Computed values

MgCdSi2As4 (I-4, tetragonal) by HSE06 -> calculated band gap 1.88 eV
C8H8Br4 (P21/c, monoclinic) by HSE06 -> calculated band gap 4.41 eV
Na3Sn2ClF6 (R-3c, rhombohedral) by HSE06 -> calculated band gap 4.23 eV [experiment: optical gap 3.88 eV (UV-vis-NIR diffuse reflectance edge)]
K2GaI5 (I4mm, tetragonal) by HSE06 -> calculated band gap 2.08 eV
Y2MgCu3 (P-3m1, trigonal) by r²SCAN -> calculated band gap 0.00 eV
Ba3FeO5 (Fmmm, orthorhombic) by HSE06 -> calculated band gap 0.92 eV
CsKPaCl6 (P-31c, trigonal) by HSE06 -> calculated band gap 3.44 eV
Zr3Co8Zn (R3m, rhombohedral) by r²SCAN -> calculated band gap 0.00 eV
C14H14BrFO (P1, triclinic) by HSE06 -> calculated band gap 4.28 eV
Sr5RhAg2 (C2/c, monoclinic) by r²SCAN -> calculated band gap 0.00 eV
IrPt5 (C2/m, monoclinic) by r²SCAN -> calculated band gap 0.00 eV
Ag2(NO3)Cl (Pnma, orthorhombic) by r²SCAN -> calculated band gap 2.11 eV
Cs2Ni3Te4 (Fmmm, orthorhombic) by HSE06 -> calculated band gap 1.39 eV
C4H6O2S4 (P-1, triclinic) by r2SCAN+rVV10 -> calculated band gap 3.66 eV
KBaAs (P63/mmc) by HSE06 -> calculated band gap 1.11 eV
LaRhN (P42/mmc) by HSE06 -> calculated band gap 0.00 eV
LaPd2Bi2 (P21/m) by r2SCAN+rVV10 -> calculated band gap 0.00 eV
V5Cr5P6 (Amm2) by r²SCAN -> calculated band gap 0.00 eV
RuRh2 (C2/m, monoclinic) by HSE06 -> calculated band gap 0.00 eV
Fe3GeC (C2/c, monoclinic) by HSE06 -> calculated band gap 0.00 eV
CaSn2F11 (Ibam, orthorhombic) by r²SCAN -> calculated band gap 2.51 eV
CdGaAlS4 (I-4, tetragonal) by HSE06 -> calculated band gap 3.70 eV
Ba2ThCd2Sb4 (C2/m, monoclinic) by HSE06 -> calculated band gap 0.27 eV
Ce5Y2O13 (R3m, rhombohedral) by HSE06 -> calculated band gap 2.72 eV